DFT results

Compound & Symmetry & Case & Theory & Result & lab value \\
\hline
2H-MoSe2 & P63/mmc & - & DFT (LDA) & calculated smallest direct gap 1.424 eV & smallest direct gap = 1.54 eV (spectroscopic ellipsometry) \\
SnS$_{2}$ & - & atomically thin sheet & HSE06@PBE & ionisation energy 7.4 eV & - \\
ordered HfSn$_{0.5}$Ge$_{0.5}$O$_{4}$ & No. 71 & under 5 GPa pressure & DFT-PBE & calculated band gap E$_{g}$ 2.2 eV & - \\
beta′-AgZn & No. 221 & - & DFT-PBEsol & calculated band gap E$_{g}$ 0.0 eV & AgZn (phase not stated): band gap = 0 eV (metallic, no gap) \\
ZrNiGe2Si2 & C2 & - & DFT-PBE & atomic volume 16 A^3/atom & - \\
AgPAsI & No. 25 & - & DFT-PBEsol & a 3.450 Å; lattice constant b 4.371 Å; unit-cell parameter c 6.086 Å; mass density 6.163 g cm⁻³; mean nearest-neighbour (NN) spacing 2.556 Å & - \\
TiSiC$_{2}$ & No. 8 & under 3 GPa pressure & HSE06+D3(BJ) & calculated band gap E$_{g}$ 1.7 eV & - \\
Zr$_{2}$WVO$_{8}$ & No. 65 & - & DFT-HSE06 & total magnetic moment per atom 0.2 μB per atom & - \\